Computed values

Task: estimate the HSE06 result for Ba2MnO8P2 (C2/m).
Answer: volume 16.6 Å³/atom
Experimentally, Ba2MnO8P2 (P21/c) has a volume of 14.89 Å³/atom (diffraction).

Task: estimate the MACE-MPA-0 (machine-learned potential) result for Au2InSm2 (Cmmm).
Answer: volume 25.2 Å³/atom

Q: What does r2SCAN give for AlAu2Li (Fm-3m)?
A: The volume is 15.2 Å³/atom.

Task: estimate the PBEsol result for ScTe2 (Immm) (+1% uniaxial strain along [010]).
Answer: volume 26.1 Å³/atom

Task: estimate the PBEsol result for Br4Cs2I2Sn (I4/mmm).
Answer: volume 38.0 Å³/atom

Task: estimate the PBEsol result for TiWMn4 (F-43m).
Answer: volume 12.1 Å³/atom

Task: estimate the r2SCAN result for MgPbSe5Sn3 (Cm) (-0.5% uniaxial strain along [001]).
Answer: volume 26.7 Å³/atom

Task: estimate the HSE06 result for alpha-cristobalite O2Si (P41212).
Answer: volume 15.2 Å³/atom
Experiment gives it a volume of 14.35 Å³/atom (diffraction).

Task: estimate the r2SCAN result for AlMo4 (I4/m).
Answer: volume 15.4 Å³/atom

Task: estimate the PET-OMat-S (machine-learned potential) result for Ca2NiSi3 (P-62m).
Answer: volume 19.8 Å³/atom

Task: estimate the PBEsol result for O8Pb5Sn3 (Cm).
Answer: volume 18.4 Å³/atom

Q: What does PBEsol give for Mn2B (I4/mcm)?
A: The volume is 8.6 Å³/atom.
Experimentally, Mn2B (I4/mcm) has a volume of 9.29 Å³/atom (diffraction).

Task: estimate the PBEsol result for MgPbZnSe3 (P3m1).
Answer: volume 22.2 Å³/atom

Task: estimate the MACE-MPA-0 (machine-learned potential) result for Ni12Si7Zr2 (P-3).
Answer: volume 12.6 Å³/atom

Task: estimate the r2SCAN result for LiPt5 (P4/mmm).
Answer: volume 14.7 Å³/atom

Task: estimate the rev-vdW-DF2 result for Cl (Cmce) (at 3 GPa).
Answer: volume 21.8 Å³/atom
Experimentally, Cl (Cmce) at ambient pressure has a volume of 29.12 Å³/atom (160 K, diffraction).

Task: estimate the SevenNet-l3i5 (machine-learned potential) result for Co10MoTa (R-3).
Answer: volume 11.6 Å³/atom

Task: estimate the PBEsol result for NiS4Zr2 (Cm) (-1.5% uniaxial strain along [010]).
Answer: volume 18.4 Å³/atom

Q: What does PET-MAD-S 1.6 (machine-learned potential) give for As3Ga2In2P (Cmm2) (P1 order with 67% unlike pairs)?
A: The volume is 24.9 Å³/atom.

Task: estimate the HSE12s result for Cu4Sn2Sr (I4/mcm) (-1.2% biaxial strain in the (001) plane).
Answer: volume 18.8 Å³/atom

Q: What does r2SCAN give for FeHfInRh (P4/nmm)?
A: The volume is 15.6 Å³/atom.

Q: What does PBEsol give for Mg2O6ScW (R3) (R3 order with 12% unlike pairs)?
A: The volume is 11.6 Å³/atom.

Q: What does HSE06+D3 give for C5H4N2O3S2 (P-1)?
A: The volume is 11.1 Å³/atom.
As measured, it has a volume of 11.38 Å³/atom (293 K, diffraction).

Q: What does LDA give for CsRb2CdF5 (Immm)?
A: The volume is 19.0 Å³/atom.